Computed values

PET-OMat-S (machine-learned potential) run on Na4GaBr5 in I4/m, no. 87 finished: atomic volume = 28.5 Å³ per atom
Stillinger-Weber (force field) run on CdHg3ZnSe5 in Imm2, no. 44, external pressure of 2 GPa finished: atomic volume = 26.0 Å³ per atom
PBEsol run on TaGa2Co in F222, no. 22 (remark: doubtful: it relaxed to a cell whose proportions differ from the given one's by over 8%) finished: atomic volume = 14.1 Å³ per atom
PBEsol run on MoIrSi in Imma finished: atomic volume = 13.9 Å³ per atom
AM05 run on chalcopyrite MgSiAs2 in I-42d, no. 122 finished: atomic volume = 23.5 Å³ per atom
LDA run on 8H-ZnS finished: atomic volume = 18.6 Å³ per atom [measured: volume 19.71 Å³/atom (8-layer polytype, diffraction)]
PET-MAD-S 1.6 (machine-learned potential) run on Ti2MoAl3 in Cmmm, no. 65 finished: atomic volume = 15.7 Å³ per atom
r²SCANh+SOC run on PbZrP2O8 in P-3m1, no. 164 finished: atomic volume = 14.2 Å³ per atom
vdW-DF run on NiPtAu8 in P4/m, no. 83 finished: atomic volume = 17.9 Å³ per atom
PBEsol run on Cs2TeCl4IBr in I4mm, no. 107 finished: atomic volume = 34.6 Å³ per atom
r2SCAN run on In4NAs2Bi in R3m, no. 160 finished: atomic volume = 27.1 Å³ per atom
optPBE-vdW run on WMoSi2 in P21/m, no. 11 finished: atomic volume = 14.5 Å³ per atom
SevenNet-0 (machine-learned potential) run on Ta4NbMo7 in I4/mmm, no. 139 finished: atomic volume = 16.8 Å³ per atom
PET-OMat-S (machine-learned potential) run on NbNi2 in C2/m finished: atomic volume = 13.2 Å³ per atom
r²SCAN+SOC run on W3TiSi8 in P4/mmm, no. 123 finished: atomic volume = 13.5 Å³ per atom
HSE06 run on V5Au in Cmmm, no. 65 finished: atomic volume = 13.7 Å³ per atom
PBEsol run on Mg2GeO4 in Imma, no. 74 finished: atomic volume = 10.3 Å³ per atom [measured: Mg2GeO4 (Fd-3m): volume 10.01 Å³/atom (diffraction)]
MACE-MPA-0 (machine-learned potential) run on Cd4S3Se in I4/mmm, no. 139, under uniaxial strain of +1% in the [100] direction finished: atomic volume = 21.7 Å³ per atom
LDA run on ScAl2 in P6/mmm, no. 191 finished: atomic volume = 17.4 Å³ per atom
GFN1-xTB (tight binding) run on SiGe in Iba2, no. 45 finished: atomic volume = 21.3 Å³ per atom
BEEF-vdW run on ZnGaN2 in P-4m2, no. 115 finished: atomic volume = 12.2 Å³ per atom
r2SCAN run on Ba2AlGa3O8 in P1 finished: atomic volume = 15.6 Å³ per atom
PBEsol run on Co2AuSn2 in P3m1, no. 156, external pressure of 3 GPa finished: atomic volume = 16.1 Å³ per atom
PBEsol run on YGaGe2 in P4/mmm, no. 123 finished: atomic volume = 19.0 Å³ per atom